Crystal & Space group & System & Method & Remark & Result & measured \\
\hline
Bi2SSe2 & - & two-dimensional crystal & DFT-PBEsol & - & ionization potential 5.95 eV & - \\
t-selenium & - & - & DFT-PBE & - & computed band gap 0.95 eV & band gap = 1.8 eV (hexagonal selenium, quoted experimental value) \\
MgZn3O4 & Cm & -2.4% biaxial strain in the (100) plane & HSE06@PBE & - & computed band gap 3.12 eV & Mg0.25Zn0.75O (alloy, wurtzite, P63mc): band gap = 3.8 eV (film, 300 K, optical absorption) \\
trigonal Ga4Sb3As & P3m1 & - & PBE+D2 & doubtful: it includes the strain energy of another functional's geometry & energy of formation -0.11 eV per atom & - \\
MgZnSn2O6 & Pmc21 & - & SevenNet-l3i5+D3(BJ) (machine-learned potential) & without LO-TO splitting & top optical phonon 688 cm⁻¹ & - \\
CuAu-ordered InGaP2 & P-4m2 & -2% biaxial strain in the (001) plane & DFT-PBE & - & strain normal to the (001) plane 1.851 % & - \\
Ge2InGaTe5 & P3m1 & - & rev-vdW-DF2 & - & density 6.332 g/cm³; mean distance to the nearest neighbour 2.885 Å; lattice constant a 4.193 Å; lattice constant c 16.67 Å; mean distance from the In site to its 6 nearest neighbours 3.015 Å & - \\
cubic Zr9CoNi6In14 & Fm-3m & - & DFT-PBE & - & lattice constant a 13.39 Å & - \\
orthorhombic ZrSnHf2Si4O16 & Immm & - & DFT-PBE & - & mean electron mass 0.64 electron masses & - \\
cubic mercury(I) oxide & Pn-3m & - & MACE-MPA-0 (machine-learned potential) & without LO-TO splitting & top optical phonon 259 cm⁻¹ & - \\
cubic strontium hafnate & Pm-3m & on the lattice of SrMoO3 & LAK & - & computed band gap 4.77 eV & unstrained SrHfO3 (cubic perovskite, Pm-3m): band gap = 6.1 eV \\
orthorhombic ScTaO2 & Pnnm & -0.5% biaxial strain in the (100) plane & DFT-PBEsol & - & density of states within about 0.2 eV of the Fermi level 0.304 states/eV per atom; energy relative to the unstrained cell 1.055 meV/atom; mean in-plane stress, positive in tension -2.684 GPa & - \\
tetragonal HfRu2VO8 & P-4m2 & - & PET-OMat-S (machine-learned potential) & - & volume 12.6 Å³ per atom & - \\
trigonal Zn8S5Se3 & P3m1 & +3% biaxial strain in the (0001) plane & DFT-PBEsol & - & energy relative to the unstrained cell 15.27 meV/atom; mean in-plane stress, positive in tension 4.005 GPa & - \\
monoclinic In2Ga3AlP6 & Cm & - & GFN1-xTB (tight binding) & - & shear modulus (Hill average) 22.25 GPa; Young's modulus (Hill average) 59.55 GPa; Poisson's ratio (Hill average) 0.338; longitudinal speed of sound in a polycrystal 4.615 km/s; transverse speed of sound in a polycrystal 2.283 km/s; elastic Debye temperature 276.0 K & - \\
AlBN2 & P3m1 & -1.5% biaxial strain in the (0001) plane & DFT-r2SCAN & - & lattice constant a 2.799 Å; lattice constant c 18.75 Å; density 3.438 g/cm³; mean distance to the nearest neighbour 1.657 Å; shortest distance from N to its first shell of neighbours 1.518 Å; longest distance from N to its first shell of neighbours 1.886 Å & - \\
MoP & P-6m2 & - & DFT-PBEsol & - & resistivity times mean free path, ρλ (in the basal plane) 12.46 10⁻¹⁶ Ω m²; resistivity times mean free path, ρλ (along c) 9.026 10⁻¹⁶ Ω m² & - \\
orthorhombic In2GaSb3 & Imm2 & +0.8% uniaxial strain along [010] & DFT-PBE & - & volume 34.8 Å³ per atom & - \\
zinc-blende GaAs & F-43m & - & SCAN & - & volume 22.7 Å³ per atom & volume = 22.59 Å³/atom (diffraction) \\
orthorhombic HfSnSe4 & Imma & on the lattice of HfSnS4 & DFT-PBEsol & - & mean distance to the nearest neighbour 2.638 Å; mean distance from the Se site to its 3 nearest neighbours 2.659 Å & - \\
monoclinic K6Si2O7 & P2_1/c & - & PBE0@PBE & - & computed band gap 6.11 eV & - \\
LaMnFe & Imma & - & DFT-PBE & - & energy of formation 0.17 eV per atom & - \\
hexagonal NbReS4 & P-6m2 & at 1.5 GPa & rev-vdW-DF2 & - & change in volume -2.831 % & - \\
hexagonal CsScCl3 & P6_3/mmc & - & DFT-r2SCAN & - & density of states within about 0.2 eV of the Fermi level 0.385 states/eV per atom & - \\